DFT results

Crystal & Symmetry & System & Theory & Remark & Result & experiment \\
\hline
MgMoO$_{4}$ (magnesium molybdate) & I4$_{1}$/amd, #141 & - & HSE06 & - & calculated E$_{gap}$ 5.2 eV & MgMoO4 (C2/m): band gap = 4.97 eV (single crystal, optical absorption edge) \\
LiAu & P2$_{1}$3, #198 & - & r2SCAN & - & electron-phonon resistivity at 300 K 19 μΩ·cm & - \\
CdBaCO$_{3}$F$_{2}$ & P6$_{3}$/m, #176 & - & r²SCAN+D4 & - & total (electronic + ionic) dielectric constant 15 & - \\
AgCuHgSiSe4 & I-4 & - & PBEsol & - & mean atomic volume 23 Å³/atom & - \\
Hf5InN4 & Pm & - & PET-OMat-S (machine-learned potential) & doubtful: it includes the strain energy of another functional's geometry & E$_{f}$ -1.3 eV per atom & - \\
ZrY$_{2}$N$_{3}$ & P$\bar{3}$m1, #164 & - & HSE12s & - & density of states N(E) averaged over approximately E$_{F}$ ± 0.2 eV 0.165 states/eV per atom; Voigt–Reuss–Hill shear modulus 155.1 GPa; Hill-averaged Young's modulus 373.5 GPa; elastic constant C$_{11}$ 413.2 GPa; elastic constant C$_{12}$ 107.8 GPa; elastic constant C$_{13}$ 107.5 GPa & - \\
HfTi3Ge2 & I4mm & - & r²SCAN+D3(BJ)-ATM & - & mean atomic volume 17 Å³/atom & - \\
Zr$_{3}$C$_{2}$ & P$\bar{3}$m1, #164 & +1.5% biaxial strain in the (11-20) plane, other dimensions held & PET-MAD-S 1.6 (machine-learned potential) & - & ΔE vs. the undeformed cell 6.219 meV per atom; average in-plane stress (tensile positive) 4.020 GPa & - \\
SnIrSc$_{2}$ & P4/mmm, #123 & - & LDA & doubtful & average Fermi velocity 3.690 10⁵ m/s & - \\
In$_{3}$AgP$_{2}$Te$_{2}$ & P$\bar{4}$m2, #115 & - & PET-MAD-S 1.6 (machine-learned potential) & - & Voigt–Reuss–Hill shear modulus 19.39 GPa; Hill-averaged Young's modulus 51.71 GPa; elastic constant C$_{11}$ 83.60 GPa; elastic constant C$_{12}$ 26.69 GPa; elastic constant C$_{13}$ 42.96 GPa; elastic constant C$_{33}$ 72.84 GPa & - \\
antiperovskite SnBa$_{3}$O & Pm$\bar{3}$m, #221 & - & r²SCAN+SOC & doubtful: so small a gap may close between the k-points & calculated E$_{gap}$ 0.1 eV & - \\
VSc$_{3}$P$_{4}$ & P3m1, #156 & - & PET-OMat-S (machine-learned potential) & - & Voigt–Reuss–Hill shear modulus 63.42 GPa; Hill-averaged Young's modulus 157.7 GPa; elastic constant C$_{11}$ 156.9 GPa; elastic constant C$_{12}$ 58.16 GPa; elastic constant C$_{13}$ 75.81 GPa; elastic constant C$_{33}$ 199.1 GPa & - \\
BeTe (beryllium telluride) & Fm$\bar{3}$m, #225 & - & LDA & - & mean atomic volume 18 Å³/atom & - \\
Mo$_{8}$NbTa & Cmmm, #65 & - & r2SCAN & - & cell parameter a 4.491 angstrom; b 15.94 angstrom; lattice parameter c 4.492 angstrom; crystallographic density D$_{x}$ 10.76 g/cm^3; mean NN distance 2.730 angstrom; smallest first-neighbour distance of niobium 2.786 angstrom & - \\
AlBN$_{2}$ & R3m, #160 & at 6 GPa & SCAN0 & - & calculated smallest valence-to-conduction band gap at the same k-point 6.528 eV & - \\
In$_{3}$P$_{2}$Sb & Imm2, #44 & - & PBEsol & - & E$_{f}$ -0.1 eV per atom & - \\